We ran DFT (PBEsol) on HfZr2TaO8 (P-4m2) (-3% biaxial strain in the (100) plane) and found that its unit-cell edge length c is 9.892 angstrom, its crystal density is 8.904 g/cm3, its mean nearest-neighbour (NN) spacing is 2.080 angstrom, its distance from zirconium to the closest atom in its first coordination shell is 2.070 angstrom, its distance from Zr to its farthest first-shell neighbor is 2.303 angstrom and its strain perpendicular to the (100) plane is 2.329 %.

We ran SevenNet-l3i5 (machine-learned potential) on InAl2Sb3 (P3m1) (+1% uniaxial strain along [0001]) (remark: without LO-TO splitting) and found that its ω_max(Γ) is 265 cm^-1.

When CuPt-ordered GaAlAs2 (R3m) (uniaxial [0001] strain of -2.25%) is calculated with DFT (PBE), the total energy per atom referenced to zero strain is 4.921 meV atom⁻¹ and the stress along the uniaxial loading direction (positive for tension) is -2.776 GPa.

When Ba2TiTaO6 (P4/mmm) is calculated with r2SCAN meta-GGA (remark: doubtful: it includes the strain energy of another functional's geometry), the ΔH_f is -3.36 eV per atom.

We ran DFT (PBEsol) on ScAlPAs (Pmn21) and found that its volume is 22.2 Å³ per atom.

We ran GW (G₀W₀@PBE) on Hf1 O8 Zr3 (Pmmm) (external pressure of 9 GPa) and found that its calculated E_g is 4.94 eV.

We ran DFT (PBE) on Se1 Sn1 (P6_3/mmc) and found that its avg. Fermi velocity v_F is 5.845 10⁵ m/s.

When O6 Te1 Tl6 (R-3) (uniaxial [1-100] strain of +0.75%) is calculated with DFT (PBE) (remark: doubtful), the reciprocal of the direction-averaged inverse hole effective mass is 0.980 mₑ.

When Al1 B1 N2 (P3m1) (biaxially strained by +3% in the (0001) plane) is calculated with HSE06@PBE, the calculated E_g is 5.81 eV.

We ran B3LYP on Cl3 Ni1 Rb1 (P6_3/mmc) (biaxially strained by -1.5% in the (0001) plane) and found that its largest on-site spin moment is 1.633 Bohr magnetons. Measurements on unstrained Cl3 Ni1 Rb1 (P63/mmc) find an ordered moment of 1.2 μB (for Ni, neutron diffraction).

We ran DFT (PBEsol) on H3 Hf1 Mg1 (Cmcm) and found that its crystal density is 6.796 g/cm3, its mean nearest-neighbour (NN) spacing is 1.959 angstrom, its a-axis length is 3.179 angstrom, its lattice parameter b is 12.31 angstrom, its unit-cell edge length c is 5.141 angstrom and its average distance from the Hf site to its 7 nearest neighbors is 2.003 angstrom.

When Br2 Cl1 Ge3 I6 Rb3 (Cm) (under biaxial strain of +1.5% in the (001) plane, other dimensions fixed) is calculated with MACE-MPA-0+D3(BJ) (machine-learned potential), the total energy per atom referenced to zero strain is 1.641 meV atom⁻¹ and the average in-plane stress (tensile positive) is 0.425 GPa.

We ran DFT (PBEsol) on Ca2 O6 Sn1 Ti1 (P4/mmm) and found that its calculated E_g is 1.84 eV.

When a two-dimensional crystal of Hf2 S2 Se1 Te1 (biaxial in-plane strain ε = +1.5%) is calculated with DFT-LDA (remark: doubtful), the ionization energy is 5.86 eV.

When Mn2NiO3 (P-3m1) (-2.4% uniaxial strain along [0001]) is calculated with rigid-ion Morse (force field), the total energy per atom referenced to zero strain is 4.036 meV atom⁻¹ and the stress along the uniaxial loading direction (positive for tension) is -5.132 GPa.

We ran DFT (PBE) on CaLaAl2O6 (Fm-3m) and found that its ΔH_f is -2.94 eV per atom.

When CoFe (Cm) (+1.6% uniaxial strain along [100]) is calculated with DFT (PBEsol), the magnetization M is 2.16 Bohr magnetons per atom. Experiment gives unstrained CoFe (CuZn type, Pm-3m) a saturation moment per atom of 2.35 μB (0 K, ordered state).

When As2 O1 Te2 (P4/nmm) (external pressure of 6 GPa) is calculated with PBE+D3(BJ), the volumetric strain is -7.878 %.

We ran DFT (PBEsol) on NbW (Cmme) and found that its electronic density of states near the Fermi level (within about 0.2 eV) is 0.623 states/eV per atom.

We ran SevenNet-l3i5 (machine-learned potential) on Hf1 Se4 V1 (Pc) (under biaxial strain of +1.5% in the (001) plane, other dimensions fixed) and found that its total energy per atom referenced to zero strain is 4.491 meV atom⁻¹ and its average in-plane stress (tensile positive) is 2.099 GPa.

We ran DFT (PBE) on O4 Ti1 V1 (Cmmm) (uniaxial [001] strain of -1%) and found that its electronic density of states near the Fermi level (within about 0.2 eV) is 0.438 states/eV per atom, its degree of spin polarisation around E_F is 99.61 % and its largest on-site spin moment is 1.081 Bohr magnetons.

When a two-dimensional crystal of Hf3 S8 Ti1 is calculated with MACE-MPA-0+D3(BJ) (machine-learned potential) (remark: without LO-TO splitting), the ω_max(Γ) is 348 cm^-1.

We ran DFT (PBE) on As1 In2 Sb1 (P-4m2) and found that its volume is 33.0 Å³ per atom.

We ran DFT (PBE) on Pb7 Se1 Te6 (C2/m) (remark: doubtful) and found that its CBM effective mass is 0.14 mₑ.

When In2NAs (R3m) (-0.8% biaxial strain in the (0001) plane) is calculated with MACE-MPA-0 (machine-learned potential), the total energy per atom referenced to zero strain is 1.051 meV atom⁻¹ and the average in-plane stress (tensile positive) is -0.944 GPa.

When cubic BaTiO3 (Pm-3m) (+2.4% biaxial strain in the (001) plane) is calculated with HSE06 hybrid DFT, the calculated E_g is 2.84 eV. Experimentally, unstrained BaTiO3 (Pm-3m) has a band gap of 3.41 eV (thermal gap from high-temperature equilibrium conductivity (above 600 C), conductivity minimum vs PO2).

We ran rigid-ion Morse (force field) on MgZnO2 (P3m1) (-3% biaxial strain in the (10-10) plane) and found that its total energy per atom referenced to zero strain is 20.56 meV atom⁻¹ and its average in-plane stress (tensile positive) is -12.43 GPa.

When NaHSeO4 (P21/c) is calculated with DFT (PBE) (remark: doubtful), the reciprocal of the direction-averaged inverse hole effective mass is 7.431 mₑ.

When HfZrO4 (Pc) (+2% uniaxial strain along [010]) is calculated with DFT (PBE), the calculated minimum direct band gap is 4.183 eV.

When LaAgV2O6 (P4/mmm) is calculated with DFT (PBE), the electronic density of states near the Fermi level (within about 0.2 eV) is 0.300 states/eV per atom and the largest on-site spin moment is 0.893 Bohr magnetons.

We ran DFT (PBE) on Cu3 Na1 Ru2 S6 (C2/m) ([100], [010] shear strain component = +1.12%) and found that its electronic density of states near the Fermi level (within about 0.4 eV) is 0.523 states/eV per atom, its total energy per atom referenced to zero strain is 0.070 meV atom⁻¹ and its σ_shear is 0.129 GPa.

When Au1 Br3 Na1 (C2/m) is calculated with HSE06 hybrid DFT, the calculated minimum direct band gap is 0.847 eV.